First-principles data

We ran r2SCAN on the (001) surface of AcThB2C2 [C2/m] and found that its work function is 1.90 eV.

We ran PBEsol line-up and work functions (HSE06 valence edge cancels) on the Ti/GaAs(110) interface with an interlayer of 3 atomic layers of BeTe and found that its pinning slope S is 0.36.

As measured, Ba3Dy4O9 (R3) has a volume of 17.13 Å³/atom (diffraction). When Ba3Dy4O9 [R32, No. 155] is calculated with r2SCAN, the volume is 17.0 Å³ per atom.

We ran r2SCAN on a (100) slab of Mn3InC [Pm-3m, No. 221] and found that its adsorption energy of H by r2SCAN is 0.01 eV, its adsorption energy of CH3 by r2SCAN is 0.81 eV and its adsorption energy of H less that of CH3 by r2SCAN is -0.80 eV.

We ran r2SCAN+rVV10 on BaDyCuTe3 [Cmcm, No. 63] and found that its density is 6.72 g/cm³ and its energy above competing phases is -37 meV/atom.

When Hf5NiSb2 [I4/mcm, No. 140] is calculated with r2SCAN, the net magnetic moment is 0.19 μB per atom.

We ran r2SCAN on a (210) slab of cassiterite (tin dioxide) and found that its surface energy is 1.61 J/m².

When LiLaTe2 [I4_1/amd, No. 141] is calculated with r2SCAN+rVV10, the density is 5.18 g/cm³, the energy above competing phases is 49 meV/atom and the cohesive energy is 4.27 eV/atom.

When KLiNb2O6 [P4mm] is calculated with HSE06+D3, the computed least direct gap is 3.16 eV, the density is 4.37 g/cm³ and the energy above competing phases is 83 meV/atom.

We ran r2SCAN on a (120) slab of CaYSi2 [Pmn2_1, No. 31] and found that its surface energy is 0.91 J/m².

When Zn(triazine)2SiF6 is calculated with VASP (PBE-D3), the free diameter at the neck is 3.14 Å, the binding of CO2 is 55.6 kJ/mol, the binding of C2H2 is 57.0 kJ/mol and the binding of Xe is 32.9 kJ/mol.

When a (100) slab of B2 VTc is calculated with PBE, the surface energy is 3.31 J/m².